Computed values

GGA-PBEsol predicts that a neutral interstitial hydrogen atom (H<sub>i</sub>) in Ag<sub>6</sub>Al<sub>4</sub>Y in P-6m2, No. 187 (33-atom cell) has a density of states within about 0.4 eV of the Fermi level of 0.296 states/eV per atom.
DD-r²SCANH predicts that Ca<sub>3</sub>O<sub>7</sub>Sn<sub>2</sub> in Cmc2<sub>1</sub>, No. 36 has a calculated widest gap near the Fermi level of 5.610 eV and a calculated gap between filled and empty levels of 5.610 eV.
As measured, CeO2 (Fm-3m) has a mean surface energy of 1.16 J/m² (surface enthalpy, anhydrous surface, averaged over facets, calorimetry on nanoparticles). CHGNet 0.3.0 (machine-learned potential) predicts that the (111) surface of ceria (CeO2) in Fm-3m (12.5 Å film) has a surface energy of 0.60 J/m2.
GGA-PBEsol predicts that a (100)-oriented CaMgP<sub>4</sub>Si<sub>2</sub> surface in I-4, No. 82 (9.5 Å film) has a surface energy of 0.87 J/m2.
HSEsol predicts that Ag<sub>3</sub>AuZn<sub>8</sub>Zr<sub>4</sub> in Imm2, No. 44 has a calculated band gap of 0.00 eV.
vdW-DF-cx gives Ir substituting for W in hP12-WB2 in P63/mmc (1 in 16) a density of states within about 0.4 eV of the Fermi level of 0.277 states/eV per atom.
r²SCAN+SOC predicts that HfSi<sub>2</sub>TaW<sub>2</sub> in Fmm2, No. 42 (remark: doubtful: it includes the strain energy of another functional's geometry) has an energy of formation of -0.38 eV/atom.
r²SCAN gives D022 InPd<sub>3</sub> (remark: doubtful: the average over energy may be far from the value at the Fermi level itself, and can even change the other way) a density of states within about 0.4 eV of the Fermi level of 0.482 states/eV per atom.
r²SCAN gives the (11-20) surface of SrMg2Pt in R3m (6.9 Å film) a surface energy of 0.75 J/m2.
HSE gives the (111) surface of Y2FeGa6 in Fm-3m (19.8 Å film) (remark: doubtful: it includes the strain energy of another functional's geometry) a surface energy of 0.93 J/m2.
OFR2 gives selenium at the sulfur position (SeS) (site 2 of 4) in wurtz-kesterite Ag<sub>2</sub>S<sub>4</sub>SiZn (1 in 16) (remark: doubtful: it includes the strain energy of another functional's geometry) a substitution energy of 0.35 eV.
SevenNet-l3i5 (machine-learned potential) gives a neutral vacant oxygen site (VO) (site 2 of 7) in Na<sub>2</sub>S<sub>2</sub>O<sub>7</sub> (sodium pyrosulfate) in P-1, No. 2 (44-atom cell, from the pure elements) a defect formation energy of 2.25 eV.
PET-OMAD-S (machine-learned potential) gives PPt<sub>6</sub>Y<sub>2</sub> in R-3m, No. 166 a lowest optical phonon at the zone centre (negative if imaginary) of 56.04 cm⁻¹.
GGA-PBEsol predicts that the (010) surface of VW2Si6 in Immm (7.8 Å film) has a calculated band gap of 0.00 eV.
HSE predicts that Br<sub>2</sub>Cl<sub>2</sub>MnNa<sub>2</sub> in Pmm2, No. 25 has an energy of formation of -1.70 eV/atom.
DFT-LDA gives MoReTe<sub>8</sub>VW in Cm, No. 8 a calculated band gap of 0.41 eV.
As measured, NbCr2 (Fd-3m) has a volume of 14.13 Å³/atom (diffraction). r²SCAN gives NbCr2 in P63/mmc a volume of 13.7 Å³/atom.
GGA-PBEsol gives a neutral interstitial hydrogen atom (H<sub>i</sub>) in Ag<sub>7</sub>Al in P-1, No. 2 (24-atom cell, Ag-rich) a defect formation energy of 0.63 eV.
N12 predicts that Zr substituting for Sc in ScTiNi in Pnma (1 in 8) has a substitution energy of 0.08 eV.
PBEsol+SOC predicts that cobalt at the nickel position (CoNi) (site 1 of 4) in Fe<sub>5</sub>Mn<sub>2</sub>Ni<sub>7</sub> in P4/mmm, No. 123 (14.3% Co) has a density of states within about 0.4 eV of the Fermi level of 1.065 states/eV per atom, a net spin moment of the cell of 17.89 μB, a largest spin moment on one atom of 2.517 μB and a largest orbital moment on one atom, in size of 0.054 μB.
DD-r²SCANH gives a neutral O vacancy (site 3 of 4) in Li3AlGa2O6 in Cm (36-atom cell) a calculated widest gap near the Fermi level of 4.492 eV and a calculated gap between filled and empty levels of 4.492 eV.
r²SCAN predicts that a (100)-oriented CeCoSb<sub>2</sub> surface in P4/nmm, No. 129 (6.5 Å film) (remark: doubtful) has a net moment of 0.39 μB/atom.
r²SCAN+rVV10 predicts that a neutral vacant iodine site (VI) (site 2 of 2) in F<sub>2</sub>I<sub>2</sub>O<sub>6</sub>Sn in P2<sub>1</sub>, No. 4 (44-atom cell, from the pure elements) has a defect formation energy of 4.25 eV.
MACE-MPA-0 (machine-learned potential) gives a neutral vacant vanadium site (Va<sub>V</sub>) in C<sub>5</sub>Ta<sub>3</sub>TiV in R3m, No. 160 (40-atom cell, from the pure elements) a defect formation energy of 4.41 eV.